Task: estimate the r2SCAN result for V2CoB3 (Cmcm).
Answer: highest magnetic moment on any atom 0.92 μB, volume magnetization μ0M 0.00 T, unsigned degree of spin polarisation at EF 0.00 % and min(E_non-FM) − EFM -23 meV per magnetic atom

Task: estimate the PBEsol result for Ba4Ni3H12 (Im-3m) (wavelength: 555, thickness: 200).
Answer: 555 nm reflectivity contrast between light polarizations 0 points

Task: estimate the a learned potential, harmonic, on a structure that the potential relaxed and DFT didn't result for silicon(IV) oxide (SiO2) (R-3c).
Answer: lowest zone-center optical phonon frequency (MLIP, imaginary shown as negative) 84 cm^-1, ML-potential frequency of the top Gamma-point phonon excluding the LO shift 1238 cm^-1, lowest vibrational wavenumber among modes that double the unit cell (machine-learned force field, negative when imaginary) 80 cm^-1, MLIP minimum phonon frequency ω_min (negative if imaginary, otherwise 0) 0 cm^-1, upper limit of the phonon spectrum predicted by an ML potential 1286 cm^-1 and mean phonon frequency ⟨ω⟩ (MLIP) 577 cm^-1
Experimentally, SiO2 (rutile (stishovite), P42/mnm) has a highest zone-centre phonon of 967 cm⁻¹ (Raman scattering).

Q: What does r2SCAN give for Bi4Ni2O9 (P21/c)?
A: The net spin moment is 0.00 μB per atom.

Q: What does r2SCAN give for TiW2Re (F-43m)?
A: The mean imaginary relative permittivity ε″ due to interband transitions in the 800–2500 nm range is 37.0, the mean absorption cross section per unit volume of a small sphere in water at wavelengths from 700 to 1350 nm is 4.5 μm² per μm³ and the mean absorption cross section per unit volume of a small sphere in water at wavelengths from 400 to 700 nm is 11.4 μm² per μm³.

Task: estimate the r2SCAN+rVV10 result for VReS4(001) (Pnma).
Answer: E_vac − E_VBM 5.65 eV

Q: What does r2SCAN give for LiSrBi (Pnma)?
A: The formation energy from the elements is -1.01 eV/atom.

Q: What does r2SCAN give for LaMgPt (P-62m)?
A: The bulk modulus B0 is 76 GPa.

Task: estimate the r2SCAN result for Ba8Hf7TiO24 (Pm-3m).
Answer: electronic part of the relative permittivity at the r²SCAN level 4.50

Q: What does HSE06 give for Cu2CdPtO4 (C2/m)?
A: The calculated minimum direct energy gap is 2.27 eV.

Q: What does PBEsol give for Be2Ga2O5 (Ima2)?
A: The cell volume per atom is 8.7 A^3/atom.

Task: estimate the r2SCAN result for Ge4WO11 (P-1).
Answer: net spin moment 0.00 μB per atom

Task: estimate the r2SCAN result for Cu2Re3O9 (P6/mmm).
Answer: cell volume per atom 13.4 A^3/atom

Task: estimate the a fit to the RPA's screening (on r2SCAN's bands) result for Be2AlF7 (C2).
Answer: screening parameter μ 1.52 Å⁻¹

Task: estimate the Boltzmann transport at a constant relaxation time (r2SCAN's bands fitted to HSE06's, with spin-orbit coupling) result for Mg5Bi2Sb8 (I4122) (temperature: 900, bands: hse06).
Answer: thermopower of the undoped material at 900 K -286 μV K⁻¹

Q: What does r2SCAN give for Zr2AlN MAX phase (spin-orbit: if heavy)?
A: The intrinsic (phonon-limited) resistivity along the easy transport direction at 300 K is 22.32 micro-ohm cm, the ratio of the resistivity along the least conductive direction to that along the most conductive is 1.33, the ρph(77 K) from Ziman's formula (r2SCAN, with any SOC correction) is 2.66 micro-ohm cm, the temperature coefficient of the phonon-limited resistivity at 300 K (r2SCAN, with any spin-orbit correction) is 0.401 % per K, the electron Drude lifetime τD at T = 300 K from r2SCAN, with spin–orbit correction if any is 12.1 fs and the plasma energy ħω_p calculated with r2SCAN, including any SOC shift is 4.08 eV.

Q: What does r2SCAN give for 1T-titanium(IV) telluride?
A: The vF (rms) is 4.51 10⁵ m/s.

Q: What does r2SCAN give for GeSi15C16(201) (P-42m)?
A: The surface energy σ is 3.16 J m-2.

Q: What does r2SCAN give for YMnCo4(100) (F-43m)?
A: The surface energy σ is 2.01 J m-2.

Q: What does r2SCAN+U give for CuHgO2 (P21/c)?
A: The highest magnetic moment on any atom is 0.65 μB, the volume magnetization μ0M is 0.00 T and the min(E_non-FM) − EFM is -15 meV per magnetic atom.

Task: estimate the r2SCAN+rVV10 result for Zr3SeS5 (P31m) (remark: without LO-TO splitting).
Answer: highest phonon wavenumber at q = 0 (without LO–TO splitting) 323 cm^-1

Task: estimate the r2SCAN+rVV10 result for CsBa2GaTe4 (Pnma).
Answer: net spin moment 0.00 μB per atom

Q: What does r2SCAN+rVV10 give for NaGe3P3 (Pmc21) (temperature: 300)?
A: The κph ∥ c (300 K, BTE, r2SCAN) is 1.93 W m⁻¹ K⁻¹.

Q: What does derived from Berry phases under strain for piezoelectricity (r2SCAN+U, with HSE06's ε∞) give for Ca4Al3CrSiBO14 (P1)?
A: The sensor FOM (clamped thin film) is 7.5 GV/m.